Simulation summary

compound & space group & theory & atomic volume [Å³ per atom] & experiment \\
\hline
RbNiCl₃ & P6₃/mmc, #194 & PBEsol & 24 & volume = 24.74 Å³/atom (diffraction) \\
bismuthinite (Bi2S3) & Pnma & SevenNet-0+D3(BJ) (machine-learned potential) & 24 & volume = 25.35 Å³/atom (diffraction) \\
LiInO2 & R-3m & MACE-MPA-0 (machine-learned potential) & 11 & - \\
SnGeSeTe & Cm, #8 & PET-OMat-S (machine-learned potential) & 29 & - \\
Cd₂Zn₂SnGe₃O₁₂ & R3, #146 & PBEsol & 11 & - \\
La2AuCuSe4 & Pma2 & PBEsol & 23 & - \\
NbVO₄ & F222, #22 & LDA & 12 & - \\
ε-Au₃In & - & PET-OMAD-S (machine-learned potential) & 18 & volume = 17.98 Å³/atom (diffraction) \\
Cu₃Al₂InO₆ & C2/m, #12 & PBEsol & 11 & - \\
Bi₄AsTe₄Br & C2/m, #12 & PET-OMat-S+D3(BJ) (machine-learned potential) & 32 & - \\
Heusler TiAlCo₂ & - & MACE-MPA-0 (machine-learned potential) & 12 & - \\
SrPdCdGa2 & P4/nmm & PET-OMat-S (machine-learned potential) & 22 & - \\
RbNa3O12 & I-42m & SevenNet-l3i5 (machine-learned potential) & 14 & - \\
InTe & P63/mmc & LDA & 29 & InTe (Fm-3m): volume = 29.22 Å³/atom (diffraction) \\
t-Te & - & PBE & 35 & volume = 33.94 Å³/atom (diffraction) \\
LiAg₃ & Pm-3m, #221 & PBEsol & 16 & - \\